Computed values

| crystal | symmetry | case | theory | result | measured |
|---|---|---|---|---|---|
| tri-α-PbO2-type zinc tantalate | - | - | r2SCAN with the gap of HSE06, with independent particles | highest principal refractive index n_max (532 nm) 2.25 | - |
| HgO3Ta | #116 | - | Boltzmann equation in r2SCAN | Wigner coherence term as a fraction of the total lattice thermal conductivity at 300 K (r2SCAN, Boltzmann transport) 38.10 %; average frequency-normalised phonon broadening at 300 K at the r2SCAN level 2.1 % | - |
| BiNbO6Zr | #33 | - | HSEsol | electronic dielectric constant 5.27; frequency of the lowest-lying optic mode at the zone centre 29 cm-1; wavenumber of the highest vibrational mode at the Brillouin zone center with TO–LO splitting 859 cm-1 | - |
| LiGa2 | Cmmm | - | r2SCAN | volume per atom 16 Å³ per atom | - |
| As4Si11 | #12 | - | AMSET (on HSE06's bands) | electron mobility (μe) in the PD 429.0 cm²/Vs; mobility μp of holes in the photodiode material 1045.3 cm²/Vs | - |
| FHfS | #198 | - | r2SCAN | volume per atom 16 Å³ per atom | - |
| Cd3Se2S | Cc | - | HSE06 | theoretical VBM–CBM gap 1.7 eV | - |
| GaLiMg(201) slab | #62 | - | r2SCAN | surface energy per unit area 0.7 J/m^2 | - |
| indium triiodide (InI3) | #147 | - | r2SCAN | theoretical VBM–CBM gap 1.4 eV | InI3 (P21/c): optical gap 2.71 eV (from a Tauc plot for indirect transitions, at an unstated temperature, by diffuse reflectance, on a powder) |
| Cs2CuCdInS4 | Cc | temperature: 300 | Boltzmann equation in the hybrid HSE06 | mean relative phonon linewidth at 300 K (HSE06) 11.1 % | - |
| CsLaO4Si | #62 | - | r2SCAN | E_form -3.1 eV atom⁻¹ | - |
| NiPdO2 | Pmna | - | r2SCAN+U | E_form -0.9 eV atom⁻¹ | - |
| ordered Cd0.5Zn0.5P2(100) slab | #33 | - | r2SCAN | surface energy per unit area 0.5 J/m^2 | - |
| IrKTe2 | #166 | carriers: electrons | PBEsol, with HSE06's band energies | μe (best axis, full e–ph matrix elements) 710 cm²/Vs; in-plane (basal) mobility of electrons in a uniaxial crystal 710 cm²/Vs; electron mobility along the c axis of a tetragonal, trigonal or hexagonal crystal 190 cm²/Vs; electron mobility weighted by the density-of-states effective mass to the power 3/2 540 cm²/Vs; electron momentum relaxation time 91 fs; magnitude of the thermoelectric power α for electron doping of 10¹⁸ cm⁻³ within that model 430 μV K⁻¹ | - |
| lutetium stannate (Lu2Sn2O7) | #227 | temperature: 300 | Boltzmann equation in PET-MAD, on a structure that the potential relaxed and DFT didn't | ratio of coherences' conductivity κC to total lattice thermal conductivity at 300 K (Boltzmann equation, machine-learned force field) 17.72 %; four-phonon scattering rate normalized to the total rate for heat-carrying phonons at 300 K (BTE with MLP force constants) 14.9 %; thermal-conductivity-weighted median phonon mean free path at 300 K from the BTE with a machine-learning interatomic potential 21.8 nm; lattice thermal conductivity along the a axis at 300 K from the Boltzmann transport equation with a machine learning interatomic potential 3.13 W/(m K); κ_lat along the b axis at 300 K from the phonon Boltzmann equation with a machine-learned potential 3.13 W/(m K); lattice contribution to the c-axis thermal conductivity at 300 K from Boltzmann transport theory with a machine learning potential (MLP) 3.13 W/(m K) | - |
| CaSc2Se3 | #164 | - | r2SCAN, for the best-conducting or the mean polarisation | ħω_p of the lowest plasmon (most conductive polarisation or polarisation average) 2.05 eV | - |